Computed values

Compound	Space group	System	Theory	Remark	Result	expt.
TaPO<sub>2</sub>N<sub>2</sub>	#15	-	r²SCAN+rVV10	-	heat of formation -1.8 eV per atom	-
Rb<sub>2</sub>Ba(O<sub>2</sub>)<sub>2</sub>	#122	-	r2SCAN	-	mean atomic volume 21 Å3/atom	-
europium(II) metasilicate	#19	-	PBE	-	D<sub>calc</sub> 5.14 g cm⁻³; E<sub>compound</sub> − E<sub>competing</sub> phases 43 meV per atom; cohesive energy per atom 6.06 eV per atom	-
TlOBr	#59	orbitals: Br O Tl	r²SCAN+rVV10	-	Tl p contribution to the monolayer valence band maximum 0.0 %; relative Br-s weight at the conduction band edge of the isolated layer 1 %; Br p-projected share of the lowest unoccupied states of the isolated monolayer 41 %; relative O-s weight at the conduction band edge of the isolated layer 8 %; O p-projected share of the lowest unoccupied states of the isolated monolayer 3 %; relative Tl-s weight at the conduction band edge of the isolated layer 45 %	-
rhombohedral bismuth iodide	-	-	HSE06	-	calculated minimum vertical gap between the valence and conduction bands 3.09 eV	smallest direct gap 1.96 eV (single crystal, spectroscopic ellipsometry)
Li4BeN2	R-3m	compare: mixture	BEEF-vdW against the same mixture	-	reaction energy for formation from competing phases with the BEEF-vdW functional -15 meV per atom	-
BaSrZr<sub>2</sub>O<sub>6</sub>	#63	-	r2SCAN	-	total magnetic moment per atom 0.0 μB/atom	-
LaHf4Zn8	I4/mmm	-	r2SCAN	-	D<sub>calc</sub> 9.63 g cm⁻³; E<sub>compound</sub> − E<sub>competing</sub> phases 110 meV per atom; cohesive energy per atom 3.36 eV per atom; Fermi-level density of states 0.71 per eV per atom	-
MnCu<sub>2</sub>Zn	#225	-	r2SCAN	-	D<sub>calc</sub> 8.05 g cm⁻³; cohesive energy per atom 3.20 eV per atom; Fermi-level density of states 0.401 per eV per atom	-
Zn4Cr3O13	P-43m	-	r²SCAN+U	-	heat of formation -1.6 eV per atom	-
KZnAuS<sub>2</sub>	#67	-	HSE06	-	calculated minimum vertical gap between the valence and conduction bands 2.49 eV	-
cotunnite-type SnCl2	Pnma	-	r²SCAN+rVV10	-	calculated minimum vertical gap between the valence and conduction bands 3.60 eV	band gap 3.9 eV
Pt<sub>2</sub>Ge<sub>3</sub>Ir<sub>2</sub>S<sub>5</sub>	#1	-	r2SCAN	-	D<sub>calc</sub> 9.67 g cm⁻³; E<sub>compound</sub> − E<sub>competing</sub> phases 51 meV per atom; cohesive energy per atom 4.89 eV per atom	-
LiOH·H<sub>2</sub>O	#12	-	HSE06+D3	-	total magnetic moment per atom 0.0 μB/atom	-
manganese(III) oxyhydroxide	#31	-	r²SCAN+rVV10	-	heat of formation -1.8 eV per atom	MnO(OH) (monoclinic, P21/c): formation enthalpy -577 kJ/mol (298 K)
CsZnIrF6	Imma	-	r2SCAN	-	D<sub>calc</sub> 5.85 g cm⁻³; E<sub>compound</sub> − E<sub>competing</sub> phases 26 meV per atom; cohesive energy per atom 3.91 eV per atom	-
Cs2Ag2VS4	Ibam	-	r²SCAN+rVV10	the magnetic order is undecided	maximum atomic magnetic moment μ<sub>max</sub> 0.94 μB; net magnetization 0.05 T; absolute spin polarisation at the Fermi level 100 %; energy advantage of parallel spin alignment over the best alternative arrangement 2 meV per magnetic atom	-
LuNiAl	#62	-	r2SCAN	-	mean atomic volume 17 Å3/atom	-
Cs<sub>2</sub>NaAuF<sub>6</sub>	#123	-	r²SCAN+rVV10	-	heat of formation -2.3 eV per atom	-
TlLaO<sub>2</sub>	#166	-	r2SCAN	-	high-frequency dielectric constant ε<sub>∞</sub> (r2SCAN) 6.01	-
LuRu<sub>3</sub>BeB	#187	-	r2SCAN	-	D<sub>calc</sub> 10.32 g cm⁻³; cohesive energy per atom 5.87 eV per atom; Fermi-level density of states 0.79 per eV per atom	-
KYTe2	R-3m	-	r2SCAN	-	heat of formation -1.7 eV per atom	-
gamma-manganese dioxide	#12	-	r2SCAN	-	heat of formation -2.0 eV per atom	MnO2 (phase not stated): formation enthalpy -519.7 kJ/mol (298 K)
Y<sub>2</sub>ScH<sub>3</sub>Te<sub>3</sub>	#189	gap: G0W0, wavelength: 480, thickness: 500	r²SCAN+rVV10 with independent particles and G0W0's gap	-	difference in optical absorption threshold between polarizations 0.53 eV; optical absorption coefficient α at 480 nm 6.64 per μm; photovoltaic efficiency limit for an absorber thickness of 500 nm 17.9 %; IPA optical dielectric constant 9.47	-